DFT results

Formula, Symmetry, System, measured, Method, Remark, Volume [Å³ per atom]
MnCdNi2, I4/mmm, -, -, PBEsol, -, 13.0
Zr2TiSe6, "P-31m, trigonal", -, -, r2SCAN+rVV10, -, 24.5
C4H8I4Sn, "P-42_1c, tetragonal", under biaxial strain of +1% in the (110) plane, "unstrained C4H8I4Sn (P-421c): volume = 19.25 Å³/atom (298 K, diffraction)", optPBE-vdW, -, 19.9
ZrPd5Ga, "P4/mmm, tetragonal", -1% [001] uniaxial strain, -, r2SCAN, -, 16.1
CaHfN2, Imma, P-1 order, -, r2SCAN, -, 12.8
zinc blende TaN, -, -, TaN (P6/mmm): volume = 11.31 Å³/atom (diffraction), PET-MAD-S 1.6 (machine-learned potential), -, 13.2
NbNi7, "Fm-3m, cubic", -, -, MS-PBEl, doubtful, 11.3
Li2HgSiS3Se, Cm, -, -, PBEsol, -, 21.0
NiAg6Al, P4/mmm, -, -, r2SCAN+rVV10, -, 15.8
Sn5Ge3O8, "P4mm, tetragonal", under biaxial strain of -1.2% in the (001) plane, -, rev-vdW-DF2, -, 16.3
Ti4AgAl5, "P4/mmm, tetragonal", +2.4% [001] uniaxial strain, -, PBEsol, -, 15.9
CsRbNaAs, P63mc, at 1 GPa, -, PBEsol, -, 34.6